DFT results

B2 TiFe, at 4 GPa
functional: MACE-MPA-0 (machine-learned potential)
cell volume per atom: 12.6 Å³ per atom
experimental value: TiFe (Pm-3m) at ambient pressure: volume = 13.18 Å³/atom (diffraction)

LiBeAs [P4/nmm], -2% uniaxial strain along [100]
functional: GW (G0W0 from PBE)
calculated minimum direct band gap: 1.852 eV

Cs<sub>2</sub>Mn<sub>3</sub>GeP<sub>4</sub> [C222]
functional: GGA-PBE
cell volume per atom: 23.5 Å³ per atom

In<sub>3</sub>GaS<sub>6</sub> [R3]
functional: DFT-LDA
remark: doubtful: it includes the strain energy of another functional's geometry
E<sub>f</sub>: -0.72 eV atom⁻¹

Al [Fm-3m]
functional: PW91
DOS near E<sub>F</sub> (about ±0.2 eV): 0.383 states/eV per atom

TiF<sub>2</sub>Br<sub>2</sub> [Cmmm]
functional: PBE+D3(BJ)
cell volume per atom: 24.6 Å³ per atom

Sc2GaAlO6 [R3]
functional: GGA-PBEsol
E<sub>f</sub>: -3.05 eV atom⁻¹

MoWS<sub>4</sub> [P-6m2], biaxial ε<sub>∥</sub> = -1%, (0001) plane
functional: PBE+D3(BJ)
lowest q = 0 optical phonon frequency ν<sub>opt</sub> (minus sign if imaginary): 33.52 cm⁻¹

KCo<sub>2</sub>As<sub>2</sub> [I4/mmm]
functional: r²SCAN
crystal density: 5.322 g/cm³
mean NN distance: 2.505 angstrom
unit-cell edge length a: 3.742 angstrom
unit-cell edge length c: 13.67 angstrom
average distance from the K site to its 20 nearest neighbors: 3.659 angstrom
experimental value: a = 3.81, c = 13.563 Å (ThCr2Si2-type tetragonal, 295 K, powder x-ray diffraction)

Pb4PtO6 [R-3c]
functional: GGA-PBE
remark: doubtful
direction-averaged hole mass m<sub>h</sub> (harmonic mean): 0.859 m_0

Ti<sub>3</sub>AlC [Pm-3m]
functional: r²SCAN
DOS near E<sub>F</sub> (about ±0.2 eV): 0.567 states/eV per atom

HfTi<sub>3</sub>C<sub>3</sub>N [R3m]
functional: GFN1-xTB (tight binding)
bulk modulus: 231 GPa

Ga<sub>2</sub>ScAlO<sub>6</sub> [R3], R3 chemical order, 88% hetero-pairs
functional: GGA-PBEsol
calculated VBM–CBM gap: 3.85 eV

CaCuO<sub>2</sub> [P4/mmm]
functional: GGA-PBE
cell volume per atom: 12.2 Å³ per atom

LiTe<sub>2</sub>O<sub>6</sub> [Fd-3m]
functional: GGA-PBE
remark: without LO-TO splitting
highest phonon wavenumber at q = 0 (without LO–TO splitting): 563 cm⁻¹

FeNiTi2O6 [R3], +2% biaxial strain in the (0001) plane, other dimensions held
functional: GGA-PBE
magnetic moment: 0.60 μB/atom